First-principles data

compound & space group & case & observed & functional & remark & result \\
\hline
CdMn2Te3 & P3m1 & -1% uniaxial strain along [0001] & - & HSE06 & - & largest spin moment on one atom 4.427 μB \\
Ta3VS10 & P4mm & at 2 GPa & - & GGA-PBE & doubtful & largest spin moment on one atom 0.547 μB \\
CsFeZn$_{3}$F$_{9}$ & P$\bar{6}$c2 & - & - & r²SCAN & - & largest spin moment on one atom 3.710 μB \\
NaLiTiCoO$_{4}$ & Cm & - & - & PW91 & - & largest spin moment on one atom 2.520 μB \\
Cr$_{13}$CoP$_{6}$ & P3m1 & - & - & GGA-PBE & - & largest spin moment on one atom 0.000 μB \\
NiZnV$_{2}$O$_{7}$ & C2 & - & - & PBE+U & - & largest spin moment on one atom 1.790 μB \\
K2CoPdF6 & P4/mmm & - & - & LDA & - & largest spin moment on one atom 2.547 μB \\
cobalt blue (CoAl$_{2}$O$_{4}$) & - & under uniaxial strain of -1.2% in the [110] direction & unstrained CoAl2O4 (spinel, Fd-3m): ordered moment 1.9 μB (for Co, collinear, along [001]) & LDA & - & largest spin moment on one atom 2.434 μB; energy relative to the unstrained cell 1.162 meV/atom; uniaxial stress, positive in tension -3.117 GPa \\
CaMnSSe & R3m & - & - & GGA-PBEsol & not the ground state & largest spin moment on one atom 4.274 μB \\
Ruddlesden-Popper BaLa$_{2}$Fe$_{2}$O$_{7}$ & - & - & - & PBE+U & - & largest spin moment on one atom 4.180 μB \\
Pt$_{3}$V$_{4}$O$_{13}$ & R3m & - & - & PBE+U & - & largest spin moment on one atom 1.790 μB \\
CsKMnH$_{6}$ & F$\bar{4}$3m & - & - & HSE06 & - & largest spin moment on one atom 2.403 μB \\
BaMnSb$_{2}$ & I4/mmm & (100) in-plane biaxial strain of -2.4% & BaMnSb2 (I4/mmm): ordered moment 3.95 μB (for Mn, at 4 K, by neutron diffraction, on a single crystal) & LDA & - & largest spin moment on one atom 3.757 μB \\
Ti3VO8 & Cm & -1% biaxial strain in the (001) plane & - & GGA-PBEsol & - & largest spin moment on one atom 0.652 μB; energy relative to the unstrained cell 2.670 meV/atom; mean in-plane stress, positive in tension -3.694 GPa \\
BaF$_{7}$FeIn & C2/c, #15 & - & - & r²SCAN & - & largest spin moment on one atom 3.690 μB \\
MnNiCl$_{4}$ & Cmmm & - & - & vdW-DF-C09 & - & largest spin moment on one atom 4.390 μB \\